{"formula": "CuFeBr2I2", "sg": "P1", "case": "+2% biaxial strain in the (001) plane, other dimensions held", "xc": "r2SCAN", "remark": "doubtful", "directional harmonic mean hole mass ⟨1/mh*⟩⁻¹ [mₑ]": 2.011}
{"formula": "ε-diindium trisulfide", "case": "+1.5% uniaxial strain along [0001], other dimensions held", "xc": "r2SCAN", "directional harmonic mean hole mass ⟨1/mh*⟩⁻¹ [mₑ]": 0.708, "strain energy [meV/atom]": 1.841, "uniaxial tensile stress (negative in compression) [GPa]": 1.802}
{"formula": "PtNb2Te6", "sg": "C2/m", "xc": "rev-vdW-DF2", "cell volume per atom [Å3/atom]": 26}
{"formula": "Sn3Zn2Te5", "sg": "R-3m", "xc": "HSE06", "remark": "doubtful: it includes the strain energy of another functional's geometry", "formation energy [eV/atom]": -0.3}
{"formula": "C18H24N2O4", "sg": "P-1", "case": "at 2 GPa", "xc": "LDA", "remark": "doubtful", "directional harmonic mean hole mass ⟨1/mh*⟩⁻¹ [mₑ]": 1.379}
{"formula": "V3Cr3Ge2", "sg": "R32", "case": "-0.8% biaxial strain in the (0001) plane", "xc": "OFR2", "N(E) within ~0.2 eV of EF [states/eV per atom]": 0.490}
{"formula": "Zn2AlO4", "sg": "I4/mmm", "xc": "vdW-DF", "remark": "doubtful: it includes the strain energy of another functional's geometry", "formation energy [eV/atom]": -1.7}
{"formula": "Ga5AlN2As4", "sg": "Cm", "case": "+1.5% uniaxial strain along [001]", "xc": "PBEsol", "cell volume per atom [Å3/atom]": 18}
{"formula": "Zr4TlCdC2", "sg": "P-6m2", "xc": "PBEsol", "formation energy [eV/atom]": -0.7}
{"formula": "In3TeSeS2", "sg": "P-1", "case": "P-1 order with 60% unlike pairs", "xc": "PBEsol", "N(E) within ~0.4 eV of EF [states/eV per atom]": 0.212, "energy relative to the P-1 ordering with 80% unlike pairs [meV/atom]": 0.744}
{"formula": "Zr6CN4O", "sg": "C2", "case": "+1.5% biaxial strain in the (001) plane", "xc": "PET-OMat-S (machine-learned potential)", "strain energy [meV/atom]": 6.259, "mean in-plane normal stress in the tension-positive convention [GPa]": 5.397}
{"formula": "Cr3GaN", "sg": "Cmcm", "xc": "PBEsol", "remark": "doubtful", "formation energy [eV/atom]": -0.3}
{"formula": "Nb3B4", "sg": "Immm", "xc": "PET-MAD-S 1.6 (machine-learned potential)", "cell volume per atom [Å3/atom]": 11, "experiment": "volume 10.97 Å³/atom (diffraction)"}
{"formula": "Fe4IrCuGe2", "sg": "P-4m2", "xc": "HSE06", "remark": "doubtful: it includes the strain energy of another functional's geometry", "formation energy [eV/atom]": 0.0}
{"formula": "CO2", "sg": "Pa-3", "case": "at 1 GPa", "xc": "LDA", "conduction-band effective mass [mₑ]": 1.73}
{"formula": "Ag3BrI2", "sg": "Imm2", "xc": "PBEsol", "ρ [g/cm3]": 5.700, "mean nearest-neighbor separation [Å]": 2.716, "lattice parameter a [Å]": 4.506, "b-axis lattice constant [Å]": 13.49, "lattice parameter c [Å]": 6.299, "average distance from the Ag site to its 4 nearest neighbors [Å]": 2.748}
{"formula": "Ag2Al", "sg": "Pnma", "xc": "EAM (force field)", "cell volume per atom [Å3/atom]": 17}
{"formula": "Mg2Hg2S3Te", "sg": "Pmmm", "xc": "r2SCAN", "formation energy [eV/atom]": -0.7}
{"formula": "TaW3SSe7", "sg": "P3m1", "case": "-1.5% uniaxial strain along [11-20], other dimensions held", "xc": "rev-vdW-DF2", "N(E) within ~0.4 eV of EF [states/eV per atom]": 0.229, "strain energy [meV/atom]": 3.074, "uniaxial tensile stress (negative in compression) [GPa]": -2.923}
{"formula": "Ba3Pd2Ag2", "sg": "Immm", "xc": "PBEsol", "N(E) within ~0.2 eV of EF [states/eV per atom]": 0.486}
{"formula": "La5N4As", "sg": "Immm", "xc": "PBEsol", "cell volume per atom [Å3/atom]": 20}
{"formula": "Nb2Co8NiTi", "sg": "P3m1", "xc": "SevenNet-0 (machine-learned potential)", "remark": "without LO-TO splitting", "ω_max(Γ) [cm-1]": 348}
{"formula": "CdNbF6", "sg": "Fm-3m", "xc": "r2SCAN", "remark": "doubtful: the average over energy may be far from the value at the Fermi level itself, and can even change the other way", "N(E) within ~0.2 eV of EF [states/eV per atom]": 1.963}
{"formula": "W16AgAu", "sg": "C2/m", "xc": "HSE06", "remark": "doubtful: it includes the strain energy of another functional's geometry", "formation energy [eV/atom]": 0.3}